Computed values

PbSrTi2O6 (Amm2)
functional: PBE
average volume per atom: 13 A^3/atom

Sn (R-3)
functional: WC
average volume per atom: 31 A^3/atom
measured: Sn (I41/amd): volume = 27.05 Å³/atom (diffraction)

MgAl2SnO6 (P-3m1)
functional: vdW-DF2
average volume per atom: 12 A^3/atom

Sr2ZrNbO6 (Pmm2)
functional: MACE-MPA-0 (machine-learned potential)
average volume per atom: 14 A^3/atom

Ag2CoAl (P4/mmm)
functional: r²SCAN
average volume per atom: 14 A^3/atom

PbCaZrRuO6 (F-43m)
functional: PBE
average volume per atom: 13 A^3/atom

Ag3Sb (Pmm2), -0.5% biaxial strain in the (001) plane
functional: PBEsol
average volume per atom: 19 A^3/atom
measured: unstrained Ag3Sb (Pmm2): volume = 18.93 Å³/atom (diffraction)

InGa3Se2S2 (P3m1), +1.5% uniaxial strain along [1-100]
functional: MACE-MPA-0+D3(BJ) (machine-learned potential)
average volume per atom: 25 A^3/atom

Ru<sub>2</sub>Sc<sub>2</sub>AsP (P-6)
functional: PBEsol
average volume per atom: 15 A^3/atom

4H-Ge
functional: GFN1-xTB (tight binding)
average volume per atom: 24 A^3/atom
measured: Ge (Fd-3m): volume = 22.63 Å³/atom (298 K, diffraction)

cadmoselite (CdSe)
functional: r²SCAN
average volume per atom: 29 A^3/atom
measured: volume = 28.05 Å³/atom (diffraction)

PX-phase TiPbO<sub>3</sub>, +2% uniaxial strain along [001]
functional: PBE
average volume per atom: 15 A^3/atom
measured: unstrained TiPbO3 (I4/m): volume = 14.65 Å³/atom (293 K, diffraction)

NiCrSe<sub>2</sub> (P-3m1), at 7.5 GPa
functional: PBE
average volume per atom: 15 A^3/atom

ordered ZnS<sub>0.5</sub>Se<sub>0.5</sub> (P3m1)
functional: revPBE
average volume per atom: 22 A^3/atom

PtMnTe<sub>2</sub> (Pmma), +1% uniaxial strain along [100]
functional: PET-OMat-S (machine-learned potential)
average volume per atom: 22 A^3/atom

Zn<sub>3</sub>O<sub>4</sub> (Fd-3m)
functional: PBEsol
average volume per atom: 11 A^3/atom

Al<sub>6</sub>Cu<sub>6</sub>Gd (Immm)
functional: PBE+U
average volume per atom: 15 A^3/atom

BiLiF<sub>4</sub> (R-3m)
functional: PBE
average volume per atom: 14 A^3/atom
measured: BiLiF4 (I41/a): volume = 13.25 Å³/atom (diffraction)

Zr<sub>2</sub>GeSiS<sub>2</sub> (P-4m2), -1.6% biaxial strain in the (001) plane
functional: LAK
average volume per atom: 18 A^3/atom

In2PSb (R3m)
functional: LDA
average volume per atom: 29 A^3/atom

GeSi<sub>2</sub>Sb<sub>4</sub> (P2<sub>1</sub>/m)
functional: PBE
average volume per atom: 34 A^3/atom

BiTaSe4 (Cm)
functional: PBE+D3(BJ)
average volume per atom: 25 A^3/atom

tetragonal GeO<sub>2</sub>, +1.6% uniaxial strain along [100]
functional: PET-MAD-S 1.6 (machine-learned potential)
average volume per atom: 9 A^3/atom
measured: unstrained GeO2 (P42/mnm): volume = 9.26 Å³/atom (diffraction)

Pt3Zn3Sn2 (Pm)
functional: PET-OMat-S (machine-learned potential)
average volume per atom: 18 A^3/atom